Calculated properties

| compound | space group | system | functional | remark | result | experimental value |
|---|---|---|---|---|---|---|
| Ca₂N | R-3m | (11-20) face, slab thickness = 8.9 Å | GGA-PBEsol | - | vacuum work function 2.4 eV | Ca2N (R-3m): work function = 3.5 eV (photoemission) |
| Cr₂CuSe₄ | I4₁/amd | silver-on-copper substitution, substitution level 1/4 | GGA-PBEsol | - | a-axis lattice constant 7.269 angstrom; unit-cell edge length c 10.30 angstrom; average nearest-neighbor distance at the 4-coordinate dopant site 2.488 angstrom; ΔV/V (per-atom volumes) 2.136 % | - |
| Co₂NiSi₆ | I4/mmm | (100) face, slab thickness = 3.8 Å | PET-OMAD-S (machine-learned potential) | - | surface energy σ 1.8 J m-2 | - |
| Cu₂InO₄Sc | C2/m | - | GGA-PBEsol | doubtful | relative permittivity εr (electronic contribution, averaged over directions) 5.711; mean long-wavelength refractive index 2.390 | - |
| AgPS₃ | C2/m | - | SevenNet-0 (machine-learned potential) | - | atomic volume 25 Å3/atom | volume = 21.13 Å³/atom (diffraction) |
| Cd₂Cl₆Zn | C2/m | two-dimensional structure, 1 monolayer | PET-OMAD-S+D3(BJ) (machine-learned potential) | - | formation enthalpy -1.1 eV per atom | - |
| NbO₈TaY₂ | C2 | neutral niobium interstitial, vs. pure elements, 24 atoms/cell | GGA-PBE | doubtful: it includes the strain energy of another functional's geometry | energy of formation 4.2 eV | - |
| MoN₂W | P3m1 | neutral molybdenum monovacancy (site 2 of 2), simulation box of 32 atoms | GGA-PBE | - | electronic density of states near the Fermi level (within about 0.4 eV) 0.412 states/eV per atom | - |
| FePtSi₂ | P2₁ | (001) face, slab thickness = 9.3 Å | revPBE | doubtful | vacuum work function 4.8 eV | - |
| Hf3TiN4 | Pm-3m | neutral Ti vacancy, 32-atom cell | GGA-PBEsol | - | electronic density of states near the Fermi level (within about 0.4 eV) 0.349 states/eV per atom | - |
| InO₇ScSi₂ | C2 | - | r²SCAN | - | a-axis lattice constant 6.590 angstrom; unit-cell parameter b 8.567 angstrom; unit-cell edge length c 4.700 angstrom | - |
| tetragonal perovskite NO₂SrTa | - | - | MACE-MPA-0 (machine-learned potential) | - | atomic volume 13 Å3/atom | - |
| GePb₃Se₄ | I4/mmm | - | rev-vdW-DF2 | - | formation enthalpy -0.5 eV per atom | - |
| ReSTe | F-43m | (001) face, slab thickness = 15.0 Å | LDA | - | vacuum work function 4.9 eV | - |
| GeSnSTe | R3m | N substituting for S, 1 in 7 | GGA-PBE | - | calculated maximum gap around the Fermi energy 0.463 eV; calculated E_gap (HOMO-LUMO) 0.000 eV | - |
| Al₂CS | R3m | (11-20) face, slab thickness = 10.4 Å | r2SCAN+D3(BJ) | doubtful: it includes the strain energy of another functional's geometry | surface energy σ 1.5 J m-2 | - |
| AgF₂H | R-3m | (11-20) face, slab thickness = 9.3 Å | PET-MAD-S 1.6 (machine-learned potential) | - | surface energy σ 0.3 J m-2 | - |
| Cl₆Cs₂Ge | Fm-3m | (111) face, slab thickness = 11.4 Å | GGA-PBE | - | E_vac − E_CBM 4.2 eV | - |
| cubic Cl₃CsPb | Pm-3m | - | WC | - | calculated bandgap 1.7 eV | - |
| BiNaSSe | R3m | neutral sodium monovacancy, simulation box of 28 atoms | GGA-PBEsol | - | average displacement of first-nearest-neighbor atoms away from the defect site 0.055 angstrom; largest atomic shift in the host crystal 0.090 angstrom | - |
| AlGaMgO4 | R3m | Hf substituting for Al, 1 in 4 | GGA-PBE | - | calculated maximum gap around the Fermi energy 1.509 eV; calculated E_gap (HOMO-LUMO) 0.000 eV | - |
| W2SeTe3 | P3m1 | As substituting for Te (site 1 of 3), 16.7% As | r2SCAN+rVV10 | doubtful | total magnetization of the cell 0.405 μ_B; largest local spin magnetic moment μ_spin 0.199 μ_B | - |
| Mg3ZnI8 | P-3m1 | - | rev-vdW-DF2 | - | mass per unit volume 4.746 g cm⁻³; average distance from each atom to its closest neighbor 2.897 angstrom; a-axis lattice constant 8.266 angstrom; unit-cell edge length c 6.821 angstrom; mean Mg–neighbor distance (6 nearest neighbors) 2.922 angstrom; mean Zn–neighbor distance (6 nearest neighbors) 2.879 angstrom | - |
| CoNa₂O₄Ru | C2/m | (010) face, slab thickness = 7.6 Å | r²SCAN | - | total magnetic moment per atom 0.6 μB/atom | - |
| BiCrS2Br2 | Pmm2 | sheet, 2 layers | vdW-DF2 | - | total magnetic moment per atom 0.5 μB/atom | - |
| alpha-N₄Si₃ | P31c | oxygen-on-nitrogen substitution (site 1 of 4), substitution level 1/16 | GGA-PBE | - | a-axis lattice constant 7.878 angstrom; unit-cell edge length c 5.715 angstrom; average nearest-neighbor distance at the 3-coordinate dopant site 1.913 angstrom; ΔV/V (per-atom volumes) 2.107 % | - |
| fcc Ti | - | (001) face, slab thickness = 8.2 Å | r²SCAN | - | vacuum work function 4.0 eV | Ti (P63/mmc): work function = 4.33 eV (approximate) |
| O₆Pb₂TiZr | P4mm | indium-on-lead substitution, substitution level 1/6 | r²SCAN | doubtful | largest local spin magnetic moment μ_spin 0.166 μ_B | - |
| C₆Si₅Sn | Cm | - | PET-OMat-S (machine-learned potential) | - | atomic volume 11 Å3/atom | - |
| GeSi₂Sn | R3m | (11-20) face, H-terminated 8.2 Å slab | GGA-PBE | - | E_vac − E_CBM 3.5 eV | - |
| t-Se | - | substitutional antimony, substitution level 1/27 | PBE+D3(BJ) | doubtful | total magnetization of the cell 0.153 μ_B; largest local spin magnetic moment μ_spin 0.023 μ_B | - |
| InS | P6₃/mmc | silicon-on-indium substitution, substitution level 1/16 | LDA | doubtful: it includes the strain energy of another functional's geometry | substitutional energy 1.2 eV | - |